Zn2OS in P3
functional: r2SCAN+rVV10
volume: 15.4 Å³/atom

Cu3V2O8 (copper(II) orthovanadate) in R-3m, #166
functional: r2SCAN+U
volume: 10.9 Å³/atom
measured: Cu3V2O8 (P-1): volume = 11.98 Å³/atom (diffraction)